Calculated properties

Calculations on NbNi2Rh3Al2 (P3m1) (cell parameters taken from NbNi2Cu3Al2) with DFT-r2SCAN yield a mean distance to the nearest neighbour of 2.405 Å and a mean distance from the Rh site to its first shell of neighbours of 2.610 Å.

Calculations on Cd2CoC10N4O8H14Cl4 (P-1) with DFT-HSE06 (remark: doubtful: two programs disagree under PBEsol) yield a lattice constant b of 8.306 Å.

Calculations on Co3Pt4Cu (P4/mmm) with EAM (force field) yield a lowest optical phonon at the zone centre (negative if imaginary) of 51.12 cm⁻¹.

Calculations on Rb2K2AgAuAs2 (Pm) with PET-MAD-S 1.6 (machine-learned potential) yield a lowest optical phonon at the zone centre (negative if imaginary) of 31.53 cm⁻¹.

Calculations on ordered MgSe0.125Te0.875 (R3m) with DFT-PBEsol yield a computed band gap of 1.98 eV.

With BEEF-vdW, we obtain for V6NiBi2 (P-62m) an energy of formation of 0.31 eV per atom.

With HSEsol, we obtain for YGaO3 (R3c) a volume of 11.0 Å³ per atom.

With HSE12s, we obtain for ordered Mg0.5Hg0.5MnTe2 (R3m) (remark: not the ground state) a largest spin moment on one atom of 4.767 μB.

Calculations on TaV3O8 (R-3) with DFT-r2SCAN yield a density of states within about 0.4 eV of the Fermi level of 0.352 states/eV per atom, a spin polarisation near the Fermi level of 99.95 %, a shear modulus (Hill average) of 96.44 GPa, a Young's modulus (Hill average) of 258.3 GPa, an elastic constant C11 of 419.2 GPa and an elastic constant C12 of 199.7 GPa.

Calculations on RuBi2 (Fm-3m) with LDA (VWN) yield a density of states within about 0.2 eV of the Fermi level of 0.733 states/eV per atom and a mean Fermi velocity of 5.465 10⁵ m/s.

With DFT (LDA), we obtain for Mn2Hf2CSi2 (I4/mmm) (spins ferromagnetic) a density of states within about 0.4 eV of the Fermi level of 0.731 states/eV per atom, a spin polarisation near the Fermi level of -12.55 % and a largest spin moment on one atom of 0.668 μB.

With SevenNet-0 (machine-learned potential), we obtain for V2NbGa2 (P4/mbm) (remark: doubtful: it relaxed to a cell whose proportions differ from the given one's by over 8%) a volume of 15.2 Å³ per atom.

With DFT-r2SCAN, we obtain for LiBa4Bi3O12 (Im-3m) (+1% uniaxial strain along [111]) (remark: doubtful: two programs disagree under PBEsol) a computed band gap of 0.89 eV.

With DFT-HSE06, we obtain for BaSrBi4O12 (C2/m) (-0.8% biaxial strain in the (001) plane) a computed smallest direct gap of 2.775 eV.

Calculations on Rb4CuAgP2 (Cm) with DFT (LDA) (remark: doubtful: it includes the strain energy of another functional's geometry) yield an energy of formation of -0.33 eV per atom.

Measurements on C7H7ClO4 (P-1) find a volume of 10.36 Å³/atom (120 K, diffraction). With HSE06+D3, we obtain for C7H7ClO4 (P-1) a volume of 10.3 Å³ per atom.